NaTl-type LiCd (Fd-3m) by DFT-PBEsol → D_calc 5.485 g/cm^3, mean NN distance 2.863 Å, unit-cell parameter a 6.612 Å, ⟨d_NN⟩ (Cd site, 8-fold coordination) 2.863 Å; vs measured: a = 6.701 Å (NaTl type (B32))
LiCu3 (Pm-3m) by DFT-PBEsol → D_calc 7.166 g/cm^3, mean NN distance 2.530 Å, unit-cell parameter a 3.577 Å, mean bond length at the Li site for 12-fold coordination 2.530 Å, mean bond length at the Cu site for 12-fold coordination 2.530 Å
AuTa (P4/mmm, tetragonal) by DFT-PBEsol → D_calc 18.53 g/cm^3, mean NN distance 2.867 Å, unit-cell parameter a 2.867 Å, c-axis lattice parameter 4.122 Å, ⟨d_NN⟩ (Ta site, 12-fold coordination) 2.883 Å
SrSb (P-62m, hexagonal) by DFT-PBEsol → D_calc 4.832 g/cm^3
zinc-blende CdS (F-43m, cubic) by DFT-PBEsol → D_calc 4.835 g/cm^3, mean NN distance 2.526 Å, unit-cell parameter a 5.833 Å, ⟨d_NN⟩ (S site, 4-fold coordination) 2.526 Å; vs measured: density = 4.82 g/cm³ (cubic), a = 5.825 Å (cubic, 300 K)
CuTaW2 (P4mm, tetragonal) by DFT-PBEsol → D_calc 16.78 g/cm^3, mean NN distance 2.683 Å, unit-cell parameter a 3.209 Å, c-axis lattice parameter 5.884 Å, ⟨d_NN⟩ (Cu site, 14-fold coordination) 2.869 Å
TaNb3P4 (C2, monoclinic) by DFT-PBEsol → D_calc 7.804 g/cm^3, mean NN distance 2.515 Å, unit-cell parameter a 4.689 Å, b 11.30 Å, c-axis lattice parameter 4.689 Å, conventional-cell β 90.18 °
Ga3AlSb4 (P-4m2, tetragonal) by DFT-PBEsol → D_calc 5.222 g/cm^3, mean NN distance 2.651 Å, unit-cell parameter a 4.339 Å, c-axis lattice parameter 12.21 Å, ⟨d_NN⟩ (Sb site, 4-fold coordination) 2.653 Å
MoSi2-type AlAu2 (I4/mmm, tetragonal) by DFT-PBEsol → D_calc 14.44 g/cm^3, mean NN distance 2.722 Å, unit-cell parameter a 3.323 Å, c-axis lattice parameter 8.765 Å, ⟨d_NN⟩ (Al site, 10-fold coordination) 2.779 Å
La2Se2S (P-3m1, trigonal) by DFT-r2SCAN → D_calc 5.376 g/cm^3, mean NN distance 2.974 Å, unit-cell parameter a 4.822 Å, c-axis lattice parameter 7.177 Å, ⟨d_NN⟩ (Se site, 4-fold coordination) 2.952 Å
GaScN2 (P3m1, trigonal) by DFT-PBEsol → D_calc 4.645 g/cm^3, mean NN distance 1.984 Å, unit-cell parameter a 3.358 Å, c-axis lattice parameter 5.224 Å, ⟨d_NN⟩ (Sc site, 4-fold coordination) 2.056 Å
rock-salt HfN, +1.6% [110] uniaxial strain by DFT-PBEsol → D_calc 13.92 g/cm^3, mean NN distance 2.247 Å, min. Hf–1NN distance 2.247 Å, largest Hf–ligand distance in the first coordination shell 2.261 Å, average lateral strain -0.444 %; vs measured: unstrained HfN (cubic, Fm-3m): density = 13.94 g/cm³ (theoretical (X-ray) density)
Li3Cu (Pm-3m, cubic) by DFT-PBEsol → D_calc 2.378 g/cm^3, mean NN distance 2.752 Å, unit-cell parameter a 3.891 Å, mean bond length at the Li site for 12-fold coordination 2.752 Å, mean bond length at the Cu site for 12-fold coordination 2.752 Å
SrZn5 (P6/mmm, hexagonal) by DFT-PBEsol → D_calc 6.429 g/cm^3, mean NN distance 2.700 Å, unit-cell parameter a 5.443 Å, c-axis lattice parameter 4.172 Å, ⟨d_NN⟩ (Sr site, 18-fold coordination) 3.334 Å; vs measured: a = 5.549, c = 4.283 Å (D2d)
AuAlGa (F-43m, cubic), 1:1 superlattice by DFT-PBEsol → D_calc 8.930 g/cm^3, mean NN distance 2.608 Å, unit-cell parameter a 6.022 Å, mean bond length at the Ga site for 4-fold coordination 2.608 Å, mean bond length at the Al site for 4-fold coordination 2.608 Å
YPb3S4 (Pm-3m, cubic) by DFT-PBEsol → D_calc 7.083 g/cm^3, mean NN distance 2.908 Å, unit-cell parameter a 5.815 Å, mean bond length at the Y site for 6-fold coordination 2.908 Å, mean bond length at the Pb site for 6-fold coordination 2.908 Å
InAl2P3 (I-4m2, tetragonal) by DFT-PBEsol → D_calc 3.296 g/cm^3, mean NN distance 2.401 Å, unit-cell parameter a 3.963 Å, c-axis lattice parameter 16.79 Å, ⟨d_NN⟩ (In site, 4-fold coordination) 2.519 Å
YTaO4 (I41/amd, tetragonal) by DFT-PBEsol → D_calc 6.389 g/cm^3, mean NN distance 1.919 Å, unit-cell parameter a 7.234 Å, c-axis lattice parameter 6.632 Å, ⟨d_NN⟩ (Ta site, 4-fold coordination) 1.850 Å; vs measured: YTaO4 (phase not stated): density = 7.5 g/cm³ (Nb-activated phosphor)
NiMo (Pm-3m, cubic) by DFT-PBEsol → D_calc 9.922 g/cm^3, mean NN distance 2.562 Å, unit-cell parameter a 2.958 Å, ⟨d_NN⟩ (Ni site, 8-fold coordination) 2.562 Å
NbC (P-6m2, hexagonal) by DFT-PBEsol → D_calc 7.677 g/cm^3, mean NN distance 2.258 Å, unit-cell parameter a 3.027 Å, c-axis lattice parameter 2.860 Å, ⟨d_NN⟩ (C site, 6-fold coordination) 2.258 Å; vs measured: NbC (cubic, Fm-3m): density = 7.82 g/cm³ (theoretical (fully dense))
GaAl3As4 (I-42m, tetragonal) by DFT-PBEsol → D_calc 4.085 g/cm^3, mean NN distance 2.458 Å, unit-cell parameter a 5.678 Å, c-axis lattice parameter 11.36 Å, ⟨d_NN⟩ (As site, 4-fold coordination) 2.459 Å
wurtzite AlP (P63mc) by DFT-PBEsol → D_calc 2.351 g/cm^3, mean NN distance 2.367 Å, unit-cell parameter a 3.862 Å, c-axis lattice parameter 6.340 Å, ⟨d_NN⟩ (P site, 4-fold coordination) 2.369 Å; vs measured: AlP (cubic, F-43m): density = 2.4 g/cm³ (300 K)
Nb2InC MAX phase (P63/mmc, hexagonal) by DFT-PBEsol → D_calc 8.381 g/cm^3, mean NN distance 2.384 Å, unit-cell parameter a 3.158 Å, c-axis lattice parameter 14.34 Å, ⟨d_NN⟩ (In site, 12-fold coordination) 3.087 Å; vs measured: density = 8.3 g/cm³ (theoretical density from lattice parameters), a = 3.172, c = 14.37 Å (powder)
Ag2H (P-3m1, trigonal) by DFT-PBEsol → D_calc 9.945 g/cm^3, mean NN distance 2.119 Å, unit-cell parameter a 2.920 Å, c-axis lattice parameter 4.901 Å, ⟨d_NN⟩ (H site, 6-fold coordination) 2.119 Å
Ta2MoN3 (P-6m2, hexagonal) by DFT-r2SCAN → D_calc 13.10 g/cm^3, mean NN distance 2.207 Å, unit-cell parameter a 2.924 Å, c-axis lattice parameter 8.560 Å, ⟨d_NN⟩ (Mo site, 6-fold coordination) 2.203 Å
CaAg3 (Pm-3m, cubic) by DFT-PBEsol → D_calc 7.654 g/cm^3, mean NN distance 3.033 Å, unit-cell parameter a 4.289 Å, mean bond length at the Ca site for 12-fold coordination 3.033 Å, mean bond length at the Ag site for 12-fold coordination 3.033 Å
NaTiS2 (R-3m) by DFT-PBEsol → D_calc 3.206 g/cm^3, mean NN distance 2.539 Å, unit-cell parameter a 3.472 Å, c-axis lattice parameter 20.09 Å, ⟨d_NN⟩ (Ti site, 6-fold coordination) 2.459 Å; vs measured: a = 3.469, c = 20.58 Å (diffraction)
MoRu2Al (Fm-3m, cubic) by DFT-PBEsol → D_calc 9.727 g/cm^3, mean NN distance 2.622 Å, unit-cell parameter a 6.055 Å, ⟨d_NN⟩ (Mo site, 8-fold coordination) 2.622 Å
GaScInN3 (I4mm, tetragonal) by DFT-r2SCAN → D_calc 6.628 g/cm^3, mean NN distance 2.123 Å, unit-cell parameter a 3.200 Å, c-axis lattice parameter 13.29 Å, ⟨d_NN⟩ (Ga site, 6-fold coordination) 2.212 Å
IrPdSi2 (P4/mmm, tetragonal) by DFT-PBEsol → D_calc 10.95 g/cm^3, mean NN distance 2.591 Å, unit-cell parameter a 2.920 Å, c-axis lattice parameter 6.312 Å, ⟨d_NN⟩ (Ir site, 8-fold coordination) 2.582 Å
breithauptite (NiSb) by DFT-PBEsol → D_calc 8.900 g/cm^3, mean NN distance 2.565 Å, unit-cell parameter a 3.914 Å, c-axis lattice parameter 5.075 Å, ⟨d_NN⟩ (Sb site, 6-fold coordination) 2.592 Å; vs measured: density = 8.23 g/cm³ (breithauptite, specific gravity), a = 3.942, c = 5.155 Å (NiAs type (B8), 50 at.% Sb)
CuRh (P-3m1, trigonal) by DFT-PBEsol → D_calc 10.91 g/cm^3, mean NN distance 2.569 Å, unit-cell parameter a 2.629 Å, c-axis lattice parameter 8.461 Å, ⟨d_NN⟩ (Cu site, 12-fold coordination) 2.599 Å